First-principles data

Compound  Symmetry  Case  Method  Remark  Formation energy [eV per atom]  experiment
GeSb2Se2Te2  R3m  -  PET-MAD-S 1.6 (machine-learned potential)  doubtful: it includes the strain energy of another functional's geometry  -0.1  -
ZrSnSe3S  -  atomically thin sheet  DFT (LDA)  doubtful: it includes the strain energy of another functional's geometry  -0.8  -
cubic triniobium tin  -  -  MACE-MPA-0 (machine-learned potential)  -  -0.2  NbSn0.3333 (alloy, Pm-3n): formation enthalpy -21.59 kJ/mol (298 K, Knudsen effusion mass spectrometry at high temperature)
LaYNb2O8  C2  -  MACE-MPA-0 (machine-learned potential)  -  -3.3  -
Ta2NbCN2  Amm2  -  PW91  doubtful: it includes the strain energy of another functional's geometry  -0.9  -
ordered BeI1.5Br0.5  Cm  -  PBE+D3(BJ)  -  -0.9  -
ZrGe2SiO8  Cmmm  -  DFT-PBE  doubtful: it includes the strain energy of another functional's geometry  -2.2  -
Fe2Ni3  Immm  -  DFT-PBE  -  -0.1  -
TaSi2  I4/mmm  -  DFT (r2SCAN)  doubtful: it includes the strain energy of another functional's geometry  -0.4  TaSi2 (P6222): formation enthalpy -119.2 kJ/mol (298 K)
H4Pb2CuO4BrCl  P4mm  -  DFT-PBEsol  -  -1.0  -
Hf2ZrNb2S10  Cm  atomically thin sheet, 1L  MACE-MPA-0 (machine-learned potential)  doubtful: it includes the strain energy of another functional's geometry  -1.3  -
NaLaHf2O6  I-42m  -  DFT (LDA)  doubtful: it includes the strain energy of another functional's geometry  -3.5  -